Computed values

r2SCAN run on Zn2GaSbN4 [Pmn21, #31] finished: net spin moment = 0.00 μB per atom
r2SCAN run on PmTa26C27 [P-3m1, #164] (remark: 4f moments left out) finished: net spin moment = 0.00 μB per atom
HSE06 run on MgB2C2 [Pnnm, #58] finished: calculated band gap Eg = 2.25 eV
band alignment (HSE06, as a correction to r2SCAN+rVV10) run on CdZnGe2N4(010) surface [Pc, #7], against: water (remark: about 0.4 eV less on a face of like energy) finished: HSE06 driving force for photocatalytic H₂ evolution at pH 7 = 0.67 eV, lower of the HER and OER driving forces at pH 7 for the most stable facet (HSE06) = 0.67 eV
r2SCAN run on Y6SnS4 [Cmcm] finished: shear modulus = 42 GPa, elastic modulus = 108 GPa
r2SCAN+rVV10, against HSE06's band edges run on CdBeTe2 [Pna21, #33], Sb replacing Te (SbTe) finished: acceptor level above the VBM = 0.67 eV, deepest defect transition level, from the nearer of the VBM and CBM = 0.67 eV, acceptor-related photoluminescence band maximum ħω_max = 1.84 eV, classical capture barrier = 3.73 eV
r2SCAN run on Sc5Hf6N12 [C2/m, #12] finished: r²SCAN adsorption energy of H = -0.34 eV
HSE06 run on Sr2Nb2O7 [P21, #4] finished: calculated band gap Eg = 4.30 eV; vs observed: Sr2Nb2O7 ((110) layered perovskite, Cmc21): band gap = 4.1 eV
PBEsol ΔSCF, scaled to measurement run on NaGdI4 [P2/m, #10] finished: predicted lowest Ce³⁺ 4f → 5d excitation energy = 3.09 eV
r2SCAN run on MgSnF4 [P-1] finished: average volume per atom = 13.4 Å^3/atom
r2SCAN run on TiW3 [Immm], (013) surface finished: E_vac − EF = 3.99 eV
r2SCAN run on SnV4O12 [R-3, #148] finished: calculated band gap Eg = 2.27 eV